Calculated properties

At the LAK level, CrRu3 (Pm-3m) (+0.8% uniaxial strain along [001]) shows a mean atomic volume of 13.7 Å³ per atom.

At the PBEsol level, InGa6As7 (R3m) shows a mean atomic volume of 23.5 Å³ per atom.

At the TM level, orthorhombic strontium zirconium lead oxide (Sr₂ZrPbO₆) (Pmma) shows a mean atomic volume of 14.4 Å³ per atom.

According to rev-vdW-DF2, trigonal B1 N2 Sc1 (P3m1) has a mean atomic volume of 9.6 Å³ per atom.

At the PBEsol level, ErCoC (P42/mmc) (-1.6% uniaxial strain along [100]) shows a mean atomic volume of 14.1 Å³ per atom.

According to r²SCAN, Ta2MoOs (Fm-3m) (+4.5% biaxial strain in the (111) plane) has a mean atomic volume of 17.2 Å³ per atom.

According to rVV10, monoclinic As1 F1 O1 (Cc) (at 4 GPa) has a mean atomic volume of 14.0 Å³ per atom.

At the HSE06 level, wurtzite ZnS (P63mc) shows a mean atomic volume of 20.0 Å³ per atom. Experiment gives it a volume of 19.81 Å³/atom (diffraction).

According to rev-vdW-DF2, monoclinic ordered YInSe₀.₅S₂.₅ (Cm) has a mean atomic volume of 25.9 Å³ per atom.

According to rVV10, monoclinic C₁₀H₄Bi₂S₂ (P2₁/c) has a mean atomic volume of 14.4 Å³ per atom.

At the MACE-MPA-0 (machine-learned potential) level, hexagonal W₃Co₂Al₃ intermetallic (P-62m) shows a mean atomic volume of 14.1 Å³ per atom.

At the vdW-DF-cx level, cubic UPdPt₄ intermetallic (F-43m) shows a mean atomic volume of 16.9 Å³ per atom.